compound, space group, system, theory, remark, result, measured
La6Co2Pt, P-31m, -, LDA, -, mean density of states in a window of roughly ±0.2 eV centred on EF 1.040 states/eV per atom, -
Hf5Zn4Al, P4/mmm, -, HSE06, -, formation energy per atom -0.20 eV per atom, -
InSH, "P-6m2, no. 187", cell parameters taken from ScSH, PET-OMAD-S (machine-learned potential), -, C44 28.76 GPa; Poisson's ratio (Voigt–Reuss–Hill average) 0.428; longitudinal acoustic velocity (polycrystalline average) 5.788 km s⁻¹; polycrystalline shear wave velocity 2.055 km s⁻¹; Debye temperature from elastic constants 303.5 K, -
EuPdRuGe2, I-4m2, -, MACE-MPA-0 (machine-learned potential), -, formation energy per atom -0.66 eV per atom, -
ZnTa2O6, P42/mnm, +1% biaxial strain in the (100) plane, r2SCAN, -, photon energy at which the absorption coefficient reaches 10 μm⁻¹ 3.929 eV; R at 589 nm 16.62 %; 589 nm refractive index 2.376; extinction coefficient κ (λ = 589 nm) 0.000; 193 nm refractive index 1.842; extinction coefficient κ (λ = 193 nm) 1.439, -
Ir6WMoGe8, "R3, no. 146", -, r2SCAN, -, volumetric mass density 13.51 g/cm^3; mean NN distance 2.439 Å; a-axis lattice constant 7.024 Å; unit-cell edge length c 17.38 Å; mean distance between the iridium site and the 13 closest atoms 2.861 Å, -
PbCsBr3, "P4/mbm, no. 127", -2% axial strain in the [001] direction, HSE06, -, a-axis lattice constant 8.324 Å; unit-cell edge length c 5.913 Å; volumetric mass density 4.700 g/cm^3; mean NN distance 3.137 Å; minimum distance from Cs to its nearest neighbors 3.743 Å; longest Cs bond length in the first coordination shell 4.162 Å, "unstrained PbCsBr3 (orthorhombic, Pnma): density 4.86 g/cm³"
NpMn2Si2, I4/mmm, -, LDA, -, mean density of states in a window of roughly ±0.2 eV centred on EF 2.077 states/eV per atom; spin polarisation near the Fermi level 64.22 %; maximum local spin moment 3.211 μ_B, -
MnSn2Se3S3, "Cm, no. 8", +1% (001) biaxial strain, rVV10, -, maximum local spin moment 3.004 μ_B; strain energy per atom 1.163 meV/atom; direction-averaged in-plane stress σip (positive for tension) 0.747 GPa, -
A15 Nb, -, -, HSE06, -, average volume per atom 18.4 A^3/atom, Nb (Im-3m): volume 18.56 Å³/atom (diffraction)
Rb2GeBr3Cl2I, "P1, no. 1", -, r2SCAN, doubtful: it includes the strain energy of another functional's geometry, relative energy vs. the Cm ordering with 60% heteroatomic pairs -1.175 meV/atom, -
Sr3Ga2As4, C2/c, +0.8% biaxial strain in the (100) plane, HSE06, -, average volume per atom 27.4 A^3/atom, -
WZnAl2, I-4m2, -, HSE06, doubtful: it includes the strain energy of another functional's geometry, formation energy per atom -0.12 eV per atom, -
K4Au2PBi, "Amm2, no. 38", -, LAK, -, effective mass of electrons 0.41 m0, -
ordered Al1.5Ga0.5Se3, "Cm, no. 8", "+3% biaxial strain in (001), no Poisson relaxation", MGGAC, -, reciprocal of the direction-averaged inverse hole effective mass 0.818 m0, -
Cs2VBr4I2, I4/mmm, -, r2SCAN-L, "doubtful: the cells may be in different spin or electronic states, so their differences needn't come from the stated change", mean density of states in a window of roughly ±0.2 eV centred on EF 0.620 states/eV per atom, -
CdAu6Mn, "C2/m, no. 12", -, PBEsol, -, mean distance between the cadmium site and the 12 closest atoms 2.909 Å, -
NiPtFe3Mn, "Pm, no. 6", -, PBEsol, -, mean density of states in a window of roughly ±0.2 eV centred on EF 1.267 states/eV per atom; spin polarisation near the Fermi level 16.41 %; maximum local spin moment 2.498 μ_B, -
Al2In6N3As5, "R3m, no. 160", -, PBEsol, -, average volume per atom 21.6 A^3/atom, -
TlPdSr, "P-62m, no. 189", -, PBEsol, -, volumetric mass density 8.966 g/cm^3; mean NN distance 2.996 Å; a-axis lattice constant 7.860 Å; unit-cell edge length c 4.137 Å; mean distance between the thallium site and the 12 closest atoms 3.277 Å, -
PtLuC2, "P4/nmm, no. 129", -, AM05, -, mean density of states in a window of roughly ±0.2 eV centred on EF 0.271 states/eV per atom, -
CoLiC4O4, "P-43m, no. 215", at 6 GPa, EV93, -, calculated energy gap 4.24 eV, -
Al5Cu2, "R-3m, no. 166", +0.8% (0001) biaxial strain, r2SCAN, -, a-axis lattice constant 2.799 Å; unit-cell edge length c 45.20 Å; volumetric mass density 4.255 g/cm^3; mean NN distance 2.645 Å; minimum distance from Cu to its nearest neighbors 2.581 Å; longest Cu bond length in the first coordination shell 2.799 Å, -
Pt2K4Te3Se, "Cm, no. 8", "+1.6% biaxial strain in (100), no Poisson relaxation", PBEsol, doubtful, effective mass of electrons 0.39 m0, -